DFT results

DFT (PBEsol) gives rhombohedral KNbSe₃ [R3m] a mean atomic volume of 26.5 Å³ per atom.
DFT (PBEsol) predicts that orthorhombic Ge₂TaTi [Amm2] has a mean atomic volume of 16.1 Å³ per atom.
PET-OMat-S (machine-learned potential) predicts that tetragonal CMoNNb [P4/mmm] has a mean atomic volume of 10.7 Å³ per atom.
DFT (PBEsol) gives SrPt2 [Fd-3m] a mean atomic volume of 19.4 Å³ per atom.
PET-OMAD-S (machine-learned potential) predicts that In2Al3P3As2 [R3m] (+1.6% biaxial strain in the (0001) plane) has a mean atomic volume of 23.9 Å³ per atom.
DFT (PBEsol) gives monoclinic MoPt₂W [Pm] a mean atomic volume of 15.1 Å³ per atom.
rev-vdW-DF2 predicts that rhombohedral Ga₂GeS₄ [R3̄m] (under an applied pressure of 8 GPa) has a mean atomic volume of 17.0 Å³ per atom.
MACE-MPA-0 (machine-learned potential) predicts that monoclinic Al₃CuIn₂O₈ [Cm] (biaxial ε∥ = -0.5%, (001) plane) has a mean atomic volume of 11.3 Å³ per atom.
DFT (PBEsol) gives orthorhombic Al₂O₆ScY [Imm2] a mean atomic volume of 9.8 Å³ per atom.
DFT (PBEsol) gives tetragonal NbO₈Si₂Zr [P4̄m2] a mean atomic volume of 9.9 Å³ per atom.
GFN1-xTB (tight binding) gives rhombohedral C₄GeSi₅ [R3m] a mean atomic volume of 13.7 Å³ per atom.
DFT (PBEsol) predicts that monoclinic NiPtSi₂ [P2₁] (biaxial ε∥ = +1%, (001) plane) has a mean atomic volume of 13.5 Å³ per atom.
DFT (PBE) gives tetragonal CdSnTe₄Tl₂ [I4̄2m] (+0.75% [110] uniaxial strain) a mean atomic volume of 34.6 Å³ per atom. Measurements on unstrained CdSnTe4Tl2 (I-42m) find a volume of 32.02 Å³/atom (175 K, diffraction).
DFT (PBE) predicts that CaTiCo10 [P6/mmm] (-1.5% biaxial strain in the (0001) plane) (remark: doubtful) has a mean atomic volume of 12.8 Å³ per atom.
DFT (PBEsol) predicts that trigonal MoN₅Ta₂W₂ [P3m1] (biaxial ε∥ = +2.4%, (0001) plane) has a mean atomic volume of 10.6 Å³ per atom.
PET-OMat-S (machine-learned potential) predicts that rhombohedral KS₂Y [R3̄m] has a mean atomic volume of 26.2 Å³ per atom. In experiments on it, the volume is 25.54 Å³/atom (293 K, diffraction).
DFT (PBEsol) predicts that VSiC2 [P3m1] has a mean atomic volume of 10.9 Å³ per atom.
DFT (PBEsol) gives rhombohedral HfS₈Zr₃ [R3̄m] a mean atomic volume of 18.4 Å³ per atom.
rev-vdW-DF2 gives cubic palladium ditelluride [Pa3̄] a mean atomic volume of 24.5 Å³ per atom. Experimentally, PdTe2 (P-3m1) has a volume of 23.90 Å³/atom (113 K, diffraction).
PET-OMAD-S (machine-learned potential) gives monoclinic CHf₆N₅ [C2/m] (-0.8% [100] uniaxial strain) a mean atomic volume of 11.5 Å³ per atom.
PET-MAD-S 1.6 (machine-learned potential) gives monoclinic S₈SnTiZr₂ [C2/m] (biaxial ε∥ = +1.6%, (100) plane) a mean atomic volume of 23.4 Å³ per atom.
PBE+U gives cubic K₂O₆SbTa [Fm3̄m] a mean atomic volume of 13.2 Å³ per atom.
SevenNet-l3i5 (machine-learned potential) gives tetragonal Mg₃O₄Zn [P4/mmm] a mean atomic volume of 9.8 Å³ per atom.
rev-vdW-DF2 gives 1T-HfSe2 [P-3m1] a mean atomic volume of 25.2 Å³ per atom.